Computed values

LiHgZn2F8 (Cmmm) / r2SCAN / η<sub>Q</sub>(Li): 0.35 / V<sub>zz</sub> at the Hg nucleus: 15.7 ×10²¹ V/m² / η<sub>Q</sub>(Hg): 0.95
LiLa(CN<sub>2</sub>)<sub>2</sub> (P2<sub>1</sub>/m, #11), at 300 K / r2SCAN / cutoff frequency for 50% of the phonon heat transport in 100 nm grains: 76 cm^-1 / cutoff frequency for 90% of the phonon heat transport in 100 nm grains: 222 cm^-1
Nb<sub>2</sub>Mn<sub>3</sub>Ru (C2, #5) / r2SCAN / Nb 4d orbital occupancy per atom: 4.3 / occupied Nb 4d band center relative to the Fermi level: -2.05 eV / Mn 3d orbital occupancy per atom: 5.6 / occupied Mn 3d band center relative to the Fermi level: -2.80 eV / Ru 4d orbital occupancy per atom: 7.4 / occupied Ru 4d band center relative to the Fermi level: -2.92 eV
cubic cesium silver indium chloride, lattice parameters and atomic positions from r2SCAN+rVV10 / G0W0 and the Bethe-Salpeter equation, for the lowest exciton, which may be dark or indirect / calculated optical band gap energy: 3.05 eV
Co<sub>4</sub>AuAl<sub>5</sub> (P4/mmm, #123) / r2SCAN / V<sub>zz</sub> at the Au nucleus: 5.00 ×10²¹ V/m² / η<sub>Q</sub>(Au): 0.65 / absolute value of eQV_zz/h at the gold nucleus: 66.1 MHz / highest Au NQR frequency: 35.3 MHz
tantalum dioxide (110)/titanium dioxide (100) (P4<sub>2</sub>/mnm) / r2SCAN+rVV10 / interface dipole potential: -1.52 eV
Ge<sub>3</sub>Si<sub>13</sub> (P1, #1), electrons / HSE06+SOC / peak thermoelectric power factor per relaxation time at 900 K: 77 ×10¹⁰ W/(m K² s)
IrPdPt (P3m1) / r2SCAN / V<sub>zz</sub> at the Ir nucleus: 3.60 ×10²¹ V/m² / η<sub>Q</sub>(Ir): 0.00 / absolute value of eQV_zz/h at the iridium nucleus: 71.0 MHz / highest Ir NQR frequency: 35.5 MHz
K2TlNp2O7 (Cc) / r2SCAN / magnetic moment: 0.00 μB per atom
CrOF (P2<sub>1</sub>/c, #14) / r2SCAN+SOC / magnetocrystalline anisotropy constant: 0.066 MJ/m³ / magnetocrystalline anisotropy (MCA): 0.013 meV per magnetic atom
ZrPtZn<sub>2</sub> (Cmcm, #63) / r2SCAN / V<sub>zz</sub> at the Pt nucleus: -11.7 ×10²¹ V/m² / η<sub>Q</sub>(Pt): 0.22
C<sub>12</sub>H<sub>11</sub>Cl<sub>2</sub>HgNOS (P-1, #2) / r2SCAN+rVV10 / absolute value of eQV_zz/h at the mercury nucleus: 476 MHz / highest Hg NQR frequency: 245 MHz
BaPbO3 (Imma) / HSE06+SOC / σ<sub>a</sub>/τ (undoped, 300 K): 0.00032 ×10¹⁸ per Ω m s / σ<sub>a</sub>/τ (undoped, 600 K): 0.091 ×10¹⁸ per Ω m s / σ<sub>a</sub>/τ (undoped, 900 K): 0.74 ×10¹⁸ per Ω m s / conductivity-to-relaxation-time ratio (undoped, b direction, 300 K): 0.00017 ×10¹⁸ per Ω m s / conductivity-to-relaxation-time ratio (undoped, b direction, 600 K): 0.059 ×10¹⁸ per Ω m s / conductivity-to-relaxation-time ratio (undoped, b direction, 900 K): 0.53 ×10¹⁸ per Ω m s
Ti<sub>2</sub>O<sub>3</sub> (C2/c, #15) / r2SCAN+U / mean atomic volume: 10.9 Å³/atom; vs measured: Ti2O3 (R-3c): volume 10.44 Å³/atom (diffraction)
Ni<sub>3</sub>AuP<sub>8</sub> (R-3, #148) / r2SCAN / V<sub>zz</sub> at the Au nucleus: -0.89 ×10²¹ V/m² / η<sub>Q</sub>(Au): 0.00
Rb<sub>3</sub>AuS<sub>2</sub> (R-3c, #167), 197Au Mössbauer spectrum / r2SCAN+rVV10 / ΔE<sub>Q</sub>(Au): -6.45 mm/s / V<sub>zz</sub> at the Au nucleus: -60.8 ×10²¹ V/m² / η<sub>Q</sub>(Au): 0.00
La4IrTe2S (P2/m) / r2SCAN+rVV10 / V<sub>zz</sub> at the Ir nucleus: -43.6 ×10²¹ V/m² / η<sub>Q</sub>(Ir): 0.23 / absolute value of eQV_zz/h at the iridium nucleus: 861 MHz / highest Ir NQR frequency: 434 MHz
InGaN<sub>2</sub>(010) [wurtzite (10-10)]/trigonal silica(10-10) / r2SCAN+rVV10 / work per unit area to separate the interface into two free surfaces: 2.42 J/m^2 / interface dipole potential: -0.46 eV
Hf<sub>3</sub>VP<sub>4</sub> (P3m1, #156) / r2SCAN+SOC / m<sub>L</sub>(V) with the spin axis along [0.50 1 −0.41]: -0.022 μ_B
monoclinic Ba<sub>2</sub>MgSi<sub>2</sub>O<sub>7</sub>, Si<sub>Mg</sub> defect, in the growth that favours it most / r2SCAN with HSE06 band edges (remark: further charges may be stable) / formation energy ΔE<sub>f</sub> with the Fermi level at the center of the bandgap: -0.99 eV
RbVO3 (Pbcm), holes / HSE06+SOC (remark: The holes are so heavy that they may hop rather than move in bands, which the calculation assumes) / peak thermoelectric power factor per relaxation time at 300 K: 20 ×10¹⁰ W/(m K² s) / peak thermoelectric power factor per relaxation time at 600 K: 28 ×10¹⁰ W/(m K² s) / peak thermoelectric power factor per relaxation time at 900 K: 29 ×10¹⁰ W/(m K² s)
Hg2HfCl5 (P-1) / r2SCAN+rVV10 / V<sub>zz</sub> at the Hg nucleus: -27.4 ×10²¹ V/m² / η<sub>Q</sub>(Hg): 0.41 / absolute value of eQV_zz/h at the mercury nucleus: 256 MHz / highest Hg NQR frequency: 132 MHz / V<sub>zz</sub> at the Hf nucleus: 34.4 ×10²¹ V/m²
InAl<sub>3</sub>N<sub>4</sub> (Cm, #8), Mn<sub>In</sub> defect, in equilibrium with the phases into which the crystal would decompose / r2SCAN with HSE06 band edges / defect formation energy ΔH<sub>D</sub>,q (q = +1, E<sub>F</sub> = E<sub>V</sub>): -1.08 eV / defect formation energy ΔH<sub>D</sub>,q (q = 0, E<sub>F</sub> = E<sub>V</sub>): 0.47 eV
Ti<sub>2</sub>Pt<sub>2</sub>GaSb (I-42d, #122) / HSE06+SOC / electrical conductivity per relaxation time σ/τ of the undoped material at 600 K: 2.6e-05 ×10¹⁸ per Ω m s
Ca<sub>2</sub>CuZn<sub>2</sub>P<sub>3</sub> (P6<sub>3</sub>/mmc, #194), electrons / r2SCAN+SOC (remark: The undoped crystal's own electrons and holes change the coefficient by 10 μV/K or more up to 10¹⁹ per cm³ at 600 K and up to 10²⁰ at 900 K, and the second set's often at heavier doping and lower temperature too. Those values, of which some even have their sign reversed, hang on the gap, and on giving electrons and holes the same relaxation time. r2SCAN usually makes a gap too narrow. HSE06 gives these bands a gap of 0.88 eV) / peak thermoelectric power factor per relaxation time at 300 K: 23 ×10¹⁰ W/(m K² s) / peak thermoelectric power factor per relaxation time at 600 K: 62 ×10¹⁰ W/(m K² s) / peak thermoelectric power factor per relaxation time at 900 K: 100 ×10¹⁰ W/(m K² s)
BaSr5 (C2/m) / r2SCAN / magnetic moment: 0.01 μB per atom
ScTi<sub>2</sub>O<sub>5</sub> (Cc, #9) / r2SCAN+U / vib. entropy (50 K): 3.2 J/(mol K)
VRhIrPt (Pmmm, #47) / r2SCAN+SOC / Rh orbital magnetic moment (spin quantization axis along a): 0.014 μ_B / Ir orbital magnetic moment (spin quantization axis along a): 0.042 μ_B / Pt orbital magnetic moment (spin quantization axis along a): 0.018 μ_B / local orbital moment on V for spin quantisation along the c axis: -0.018 μ_B / local orbital moment on Rh for spin quantisation along the c axis: 0.019 μ_B
Ba4Ga4Al (P42/n) / r2SCAN / energy above the convex hull: 103 meV atom⁻¹ / DOS at the Fermi level: 0.34 per eV per atom / band-structure Sommerfeld coefficient γ<sub>band</sub>: 7.11 mJ/(mol K²)
kukharenkoite-(La) (Ba<sub>2</sub>La(CO<sub>3</sub>)<sub>3</sub>F), at 300 K / r2SCAN / cutoff frequency for 90% of the phonon heat transport in 100 nm grains: 138 cm^-1
yttrium scandate (100)/lead selenide (110) stack / r2SCAN+rVV10 with HSE06 band edges (remark: this method missed its lab check) / band offset CBM(YScO<sub>3</sub>) − CBM(PbSe): 3.39 eV
Y2Si (Pnma) / r2SCAN / Curie point temperature: 591 K / magnetic transition temperature from mean-field theory (MFT): 967 K / Weiss temperature θ<sub>W</sub>: 958 K